Computed values

According to AM05, BaP (No. 71) has a calculated lowest direct bandgap of 0.422 eV.

At the TASK level, Al3BP3Sb (No. 38) shows a calculated energy gap of 1.38 eV.

According to ωB97X, B4PAs2Sb (Pmm2) (+0.5% biaxial strain in the (100) plane) has a calculated energy gap of 5.92 eV.

According to PET-MAD-S 1.6 (machine-learned potential), Y2ScAlN4 (No. 47) has a V/N of 12.6 A^3/atom.

According to EAM (force field), tantalum metal (Ta) (No. 229) (shear strain of +6.75% between the [110] and [001] directions) has a strain energy E_s of 22.97 meV atom⁻¹ and a τ of 6.139 GPa.

According to HISS, Au4Al3 (No. 139) (shear strain of +3.6% between the [110] and [001] directions) has a mean density of states in a window of roughly ±0.2 eV centred on E_F of 0.093 states/eV per atom, a strain energy E_s of 4.007 meV atom⁻¹ and a τ of 2.240 GPa.

At the HSE06 hybrid DFT level, K2InBr5 (No. 5) shows a formation energy of -1.49 eV per atom.

According to GW (G0W0 from HSE06), H4GeNCl3 (No. 146) (P = 2 GPa) has a calculated lowest direct bandgap of 2.658 eV.

According to r2SCAN+D3(BJ), CaLaSi2 (No. 63) (lattice fixed to that of BaLaSi2) has a mean density of states in a window of roughly ±0.2 eV centred on E_F of 0.464 states/eV per atom.

At the RPA@r2SCAN level, Ta2MoN3 (No. 155) shows a formation energy of -0.94 eV per atom.

Measurements on unstrained ScCuO2 (3-layer polytype, R-3m) find an optical gap of 3.88 eV (powder, UV-vis absorption spectra). At the HSE06 hybrid DFT level, delafossite ScCuO2 (R-3m) (-2.4% uniaxial strain along [0001]) shows a calculated energy gap of 3.61 eV.

According to DFT (PBEsol), Pd5Ga (P-62m) has a room-temperature resistivity of 14.1 μΩ-cm.